DFT results

In the lab, unstrained FeSi2 (P4/mmm) shows a volume of 12.88 Å³/atom (diffraction). Calculations on FeSi2 in Fm-3m (+2.4% biaxial strain in the (001) plane) with MS-PBEl yield a volume of 13.0 Å³/atom. Calculations on Rb2HCl in No. 123 with LDA yield a bulk modulus of 19 GPa. With GW (G₀W₀@r2SCAN), we obtain for AlBNP in No. 26 ((100)-plane biaxial strain: +3%) (remark: doubtful: the pseudopotential, basis or grid may have caused an error) a computed smallest direct gap of 2.031 eV. Experiment gives TaRh3 (Pm-3m) a volume of 14.38 Å³/atom (diffraction). With LDA, we obtain for TaRh3 in No. 194 a volume of 14.0 Å³/atom. Calculations on LaNiO2 in No. 123 ((001)-plane biaxial strain: -1.6%) with HSE06 (remark: doubtful) yield a net magnetic moment of 0.23 μB/atom. With SCAN+rVV10, we obtain for ThTl2F6 in No. 189 a volume of 17.0 Å³/atom. Calculations on Sr4ZnCd in Cmmm with PBEsol yield a formation energy of -0.16 eV/atom. With PBEsol, we obtain for RbYIn2F6 in No. 146 a mean electron effective mass of 0.58 m_e.